{"compound": "AgAlTe2", "space_group": "Cm", "method": "OFR2", "density of states within about 0.4 eV of the Fermi energy [states/eV per atom]": 0.167}
{"compound": "EuHg", "space_group": "R-3m", "method": "PBEsol+D3(BJ)+U", "remark": "doubtful: it includes the strain energy of another functional's geometry", "total energy with respect to the CsCl structure type [meV per atom]": 249.8}
{"compound": "PbNbNO2", "space_group": "P4/mmm", "method": "MACE-MPA-0 (machine-learned potential)", "formation enthalpy [eV atom⁻¹]": -1.47}
{"compound": "Cr6WSi", "space_group": "Pm-3", "method": "HSEsol", "wavenumber of the lowest-lying optical phonon at the Brillouin zone centre (negative if imaginary) [cm⁻¹]": 154.3}
{"compound": "Cs2TlAlCl6", "space_group": "Fm-3m", "system": "biaxially strained by +0.75% in the (111) plane", "method": "PBEsol", "harmonic mean of the directional hole effective masses [m_e]": 1.200, "ΔE vs. the undeformed cell [meV per atom]": 0.172, "⟨σ_∥⟩ (tension positive) [GPa]": 0.168}
{"compound": "VCrMnGe", "space_group": "F-43m", "method": "PET-OMat-S (machine-learned potential)", "Voigt–Reuss–Hill shear modulus [GPa]": 96.27, "polycrystalline Young's modulus (Hill) [GPa]": 241.8, "stiffness matrix element C11 [GPa]": 257.4, "stiffness matrix element C12 [GPa]": 118.6, "stiffness matrix element C44 [GPa]": 119.9, "Poisson's ratio (Voigt–Reuss–Hill average)": 0.256}
{"compound": "Cd3MgS2Te2", "space_group": "Pm", "method": "HSE06", "average volume per atom [Å^3/atom]": 29.6}
{"compound": "chalcopyrite ZnGeAs2", "system": "at 2 GPa", "method": "LDA", "average volume per atom [Å^3/atom]": 21.2, "lab value": "ZnGeAs2 (I-42d) at ambient pressure: volume = 22.40 Å³/atom (diffraction)"}